Simulation summary

Al₃W₂ in I4/mmm
functional: r2SCAN
wavenumber of the lowest-lying optical phonon at the Brillouin zone centre (negative if imaginary): 112.2 cm-1

D022 Al₃Nb
functional: r2SCAN
wavenumber of the lowest-lying optical phonon at the Brillouin zone centre (negative if imaginary): 174.8 cm-1

Heusler InPt₂Sc
functional: PBEsol
wavenumber of the lowest-lying optical phonon at the Brillouin zone centre (negative if imaginary): 65.67 cm-1

alpha-Ga
functional: r2SCAN
wavenumber of the lowest-lying optical phonon at the Brillouin zone centre (negative if imaginary): 67.09 cm-1

Pt₂Si in I4/mmm
functional: r2SCAN
wavenumber of the lowest-lying optical phonon at the Brillouin zone centre (negative if imaginary): 136.3 cm-1
ρ_ph(300 K) in the ab plane: 4.655 micro-ohm cm
300 K lattice-scattering resistivity along c: 3.551 micro-ohm cm
electron-phonon coupling parameter: 0.266
electronic mean free path at T = 300 K: 35.81 nm
measured: Pt2Si (I4/mmm): resistivity = 35.2 μΩ cm (film, 295 K, four-point probe)

MoNTi in I-4m2
functional: PET-OMAD-S (machine-learned potential)
wavenumber of the lowest-lying optical phonon at the Brillouin zone centre (negative if imaginary): 185.3 cm-1

PbPtSeTe in R3m
functional: LDA
wavenumber of the lowest-lying optical phonon at the Brillouin zone centre (negative if imaginary): 33.38 cm-1

PdSe in P6₃/mmc
functional: PBEsol
wavenumber of the lowest-lying optical phonon at the Brillouin zone centre (negative if imaginary): 86.98 cm-1